YScInN3 (Imm2), -2.4% biaxial strain in the (001) plane by DFT-PBEsol → volume 12.2 Å³/atom
cubic Al1 Pd1 Sc1 Zn1 (F-43m) by PW91 → density of states within about 0.2 eV of the Fermi level 0.427 states/eV per atom, mean Fermi velocity 5.429 10⁵ m/s
rhombohedral indium fluoride (InF3) (R-3c) by DFT-PBEsol → mean electron effective mass 0.49 m_e
monoclinic Ag1 Bi2 (P21/m) by MACE-MPA-0 (machine-learned potential) → formation energy 0.07 eV/atom
orthorhombic vanadium monoselenide (VSe) (Cmcm) by HSEsol → net magnetic moment 0.00 μB/atom
trigonal ordered InP0.5As0.5 (P3m1) by PET-OMat-S (machine-learned potential) → bulk modulus 53 GPa
ScAlIn2O6 (R3), -4.5% uniaxial strain along [0001] by DFT-PBEsol → volume 11.0 Å³/atom
orthorhombic ordered InP0.25As0.75 (Cmmm) by GFN1-xTB (tight binding) → shear modulus (Hill average) 33.30 GPa, Young's modulus (Hill average) 89.52 GPa
cubic ordered PbHf0.5Ti0.5O3 (Fm-3m), biaxial ε_∥ = +2%, (001) plane by DFT (LDA) → hole mass (harmonic mean over directions) 0.405 m_e, energy relative to the unstrained cell 11.33 meV/atom, mean in-plane stress, positive in tension 7.226 GPa
orthorhombic ordered Hf0.25Zr0.25Ti0.5N (Cmme) by PW91 (remark: doubtful: it includes the strain energy of another functional's geometry) → energy relative to the I-4m2 order -5.437 meV/atom
rhombohedral Al4C3 (R-3m), -1.5% biaxial strain in the (0001) plane by WC → mean electron effective mass 0.34 m_e
hexagonal scandium monotelluride (ScTe) (P63/mmc) by DFT (r2SCAN) → volume 25.5 Å³/atom; vs experimental value: volume 24.71 Å³/atom (293 K, diffraction)